At the PET-OMat-S (machine-learned potential) level, S2SnZn (P-4m2) shows a volume of 26.5 Å³/atom.
According to PBEsol, MgGeN2 (R-3m) (+1.5% biaxial strain in the (0001) plane) has a shear modulus (Hill average) of 136.8 GPa, a Young's modulus (Hill average) of 325.8 GPa, an elastic constant C11 of 399.2 GPa, an elastic constant C12 of 97.80 GPa and an elastic constant C13 of 47.11 GPa.
According to PBE, rock-salt BrRb has a hole mass (harmonic mean over directions) of 1.552 m_e, a shear modulus (Hill average) of 6.35 GPa, a Young's modulus (Hill average) of 16.18 GPa, an elastic constant C11 of 27.15 GPa and an elastic constant C12 of 4.29 GPa. In experiments on it, the shear modulus is 6.46 GPa (NaCl structure, polycrystal, 298 K, Voigt-Reuss-Hill average of single-crystal constants, from single-crystal elastic constants), the Young's modulus is 16.71 GPa (NaCl structure, polycrystal, 298 K, Voigt-Reuss-Hill average of single-crystal constants, from single-crystal elastic constants), the C11 is 31.52 GPa (cubic, single crystal, 300 K) and the C12 is 4.93 GPa (fcc, single crystal, 300 K, adiabatic, ultrasonic).
At the PBEsol level, NTi (-2% [111] uniaxial strain) shows a volume of 9.2 Å³/atom. In experiments on unstrained NTi (Fm-3m), the volume is 9.49 Å³/atom (diffraction).
At the PBEsol level, AgAl4 (I4/m) shows a density of 4.378 g/cm³, a mean distance to the nearest neighbour of 2.815 Å, a lattice constant a of 6.360 Å, a lattice constant c of 4.047 Å and a mean distance from the Ag site to its 12 nearest neighbours of 2.851 Å.
At the PBEsol level, CuInS2 (P3m1) shows a bulk modulus of 85 GPa. In experiments on CuInS2 (I-42d), the bulk modulus is 75 GPa.
According to r²SCAN, C15 LaPt2 (Fd-3m) has a formation energy of -1.16 eV/atom.
According to PBEsol, Al3Cu2 (P-3m1) (under biaxial strain of +2% in the (0001) plane, other dimensions fixed) has a resistivity at 300 K of 9.8 μΩ cm.
According to PBEsol, Hf2NbC2N (I4mm) has a bulk modulus of 286 GPa.
According to revPBE+D3(BJ), AlBaHSi (P3m1) (-2.4% [0001] uniaxial strain) has a volume of 19.8 Å³/atom.
At the LDA level, cubic GeMg2 (remark: without LO-TO splitting) shows a highest zone-center phonon of 258 cm-1.
According to PBEsol, C2HfTa (P4/mmm) has a resistivity at 300 K of 14.9 μΩ cm.
At the PBEsol level, ordered Ga0.5Al0.5N (R3m) (remark: without LO-TO splitting) shows a highest zone-center phonon of 707 cm-1.
According to HSE06, InP (+3% uniaxial deformation along [001], cell otherwise fixed) has a computed band gap of 1.25 eV. Measurements on unstrained InP (F-43m) find a band gap of 1.35 eV (300 K).
According to PBEsol, HfN2Ta (P-6m2) (with the lattice vectors of HfMoN2) has a resistivity times mean free path, ρλ (in the basal plane) of 18.85 10⁻¹⁶ Ω m² and a resistivity times mean free path, ρλ (along c) of 8.284 10⁻¹⁶ Ω m².
According to PBE, AlCo (R-3m) (remark: doubtful) has a density of states within about 0.4 eV of the Fermi level of 0.450 states/eV per atom.
According to PBEsol, AuLi3 (Fm-3m) (-3% [001] uniaxial strain) (remark: doubtful: the differences between the cells may be largely numerical noise or rounding) has a resistivity times mean free path, ρλ (mean over directions) of 12.01 10⁻¹⁶ Ω m², a resistivity times mean free path, ρλ (in the basal plane) of 11.88 10⁻¹⁶ Ω m² and a resistivity times mean free path, ρλ (along c) of 12.28 10⁻¹⁶ Ω m².
According to PBEsol, ordered AlSb0.25P0.75 (P-43m) has a mean lattice thermal conductivity at 300 K of 32.19 W/(m K) and a mean lattice thermal conductivity at 300 K with a single isotope of each element of 32.85 W/(m K).
According to vdW-DF-C09, CaPb3Se4 (Pm-3m) has an energy of mixing from CaSe and PbSe in the Fm-3m structure of 10.63 meV/atom.
According to PET-OMAD-S (machine-learned potential), B20 SiTc has a bulk modulus of 229 GPa.
At the LDA level, NiZn3 (P4/mmm) shows a density of states within about 0.2 eV of the Fermi level of 0.350 states/eV per atom and a mean Fermi velocity of 6.781 10⁵ m/s.
According to r2SCAN+rVV10, Co2Si2Zr (I4/mmm) (at 20 GPa) has a density of states within about 0.2 eV of the Fermi level of 0.372 states/eV per atom.
According to r²SCAN, LiMg (P-6m2) has a density of states within about 0.2 eV of the Fermi level of 0.447 states/eV per atom.
According to r²SCAN, β-B2Mo (under biaxial strain of +1.5% in the (0001) plane) has a resistivity times mean free path, ρλ (along c) of 7.148 10⁻¹⁶ Ω m², an energy relative to the unstrained cell of 7.884 meV/atom and a mean in-plane stress, positive in tension of 8.841 GPa.